Compound	Space group	System	Theory	Result	experiment
Mg2Si2PSbAs2	C2	+3% biaxial strain in the (001) plane	rSCAN	computed minimum direct band gap 1.232 eV	-
orthorhombic SrS₂	No. 71	-	DFT-LDA	volume per atom 24.8 Å3/atom	-
hexagonal NaBC	No. 194	under biaxial strain of -3% in the (0001) plane	PET-OMat-S (machine-learned potential)	volume per atom 9.1 Å3/atom	-
orthorhombic CdAlAsO	No. 29	-	MACE-MPA-0+D3(BJ) (machine-learned potential)	bulk modulus B0 82 GPa	-
tetragonal Sr₂MnO₂Cl₂	No. 139	-1.6% [001] uniaxial strain	r²SCAN	cell length a 4.163 Å; unit cell dimension c 14.89 Å; mass density 4.287 g/cc; average distance from each atom to its closest neighbor 2.425 Å; shortest bond length from Mn to its first coordination sphere 2.081 Å; longest Mn bond length in the first coordination shell 2.081 Å	unstrained Sr2MnO2Cl2 (I4/mmm): a = 4.092, c = 14.938 Å (150 K, neutron powder diffraction)
SnIn2GeN4	I-42m	-	HSE	computed energy band gap 0.00 eV	-
trigonal HfTi₂S₆	No. 162	-	HSE06+D3(BJ)	computed minimum direct band gap 1.433 eV	-
monoclinic NaClF₂	No. 12	-	GGA-PBEsol	lowest optical phonon frequency at Γ (imaginary shown as negative) 135.2 cm⁻¹; mean clamped-ion dielectric constant 2.316; n∞ (orientational average) 1.522	-